Simulation summary

KPtTeO<sub>6</sub> (space group P312) by DFT-HSE06 -> maximum magnitude of the atomic-sphere moment μ(Pt) 0.33 Bohr magnetons, maximum magnitude of the atomic-sphere moment μ(O) 0.21 Bohr magnetons
CaHf<sub>2</sub>F<sub>11</sub> (space group Ibam) by DFT-HSE06 -> maximum magnitude of the atomic-sphere moment μ(F) 0.15 Bohr magnetons
Fe(CF3SO3)2·6H2O (space group P-1) by DFT-HSE06 -> maximum magnitude of the atomic-sphere moment μ(Fe) 3.51 Bohr magnetons
Cs3Cd2MnF9 (space group P-3m1) by DFT-HSE06 -> maximum magnitude of the atomic-sphere moment μ(Mn) 4.30 Bohr magnetons
C<sub>20</sub>H<sub>12</sub>CuN<sub>2</sub>O<sub>4</sub> (space group C2/c) by DFT-HSE06 -> maximum magnitude of the atomic-sphere moment μ(Cu) 0.71 Bohr magnetons
manganous sulfate (space group Pmn2<sub>1</sub>) by DFT-HSE06 -> maximum magnitude of the atomic-sphere moment μ(Mn) 4.28 Bohr magnetons [observed: MnSO4 (Cmcm): ordered moment = 4.8 μB (for Mn, 4.2 K, neutron powder diffraction)]
HgCrF5 (space group C2/c) by DFT-HSE06 -> maximum magnitude of the atomic-sphere moment μ(Cr) 2.41 Bohr magnetons
CaMn<sub>2</sub>PuO<sub>6</sub> (space group R3) by DFT-HSE06 -> maximum magnitude of the atomic-sphere moment μ(Pu) 4.05 Bohr magnetons, maximum magnitude of the atomic-sphere moment μ(Mn) 3.33 Bohr magnetons
Sr<sub>2</sub>NiCmO<sub>6</sub> (space group Fm-3m) by DFT-HSE06 -> magnitude of the largest Cm magnetic moment within an atomic sphere 5.09 Bohr magnetons, maximum magnitude of the atomic-sphere moment μ(Ni) 1.30 Bohr magnetons, maximum magnitude of the atomic-sphere moment μ(O) 0.17 Bohr magnetons
Na<sub>2</sub>TlVCl<sub>6</sub> (space group P1) by DFT-HSE06 -> maximum magnitude of the atomic-sphere moment μ(V) 1.76 Bohr magnetons
Rb<sub>2</sub>MnI<sub>2</sub>Cl<sub>4</sub> (space group I4/mmm) by DFT-HSE06 -> maximum magnitude of the atomic-sphere moment μ(Mn) 3.60 Bohr magnetons, maximum magnitude of the atomic-sphere moment μ(I) 0.24 Bohr magnetons
FeAuO<sub>3</sub> (space group C2/m) by DFT-HSE06 -> maximum magnitude of the atomic-sphere moment μ(Fe) 3.88 Bohr magnetons, maximum magnitude of the atomic-sphere moment μ(O) 0.11 Bohr magnetons
V<sub>3</sub>(P<sub>2</sub>O<sub>7</sub>)<sub>2</sub> (space group P2<sub>1</sub>/c) by DFT-HSE06 -> maximum magnitude of the atomic-sphere moment μ(V) 2.15 Bohr magnetons
K<sub>2</sub>HgAcF<sub>8</sub> (space group P-1) by DFT-HSE06 -> maximum magnitude of the atomic-sphere moment μ(Hg) 0.34 Bohr magnetons, maximum magnitude of the atomic-sphere moment μ(F) 0.17 Bohr magnetons
CrPO<sub>4</sub>·H<sub>2</sub>O (space group C2/c) by DFT-HSE06 -> maximum magnitude of the atomic-sphere moment μ(Cr) 2.42 Bohr magnetons
Cu<sub>2</sub>ZnNiTe<sub>4</sub> (space group I-42m) by DFT-HSE06 -> maximum magnitude of the atomic-sphere moment μ(Ni) 1.16 Bohr magnetons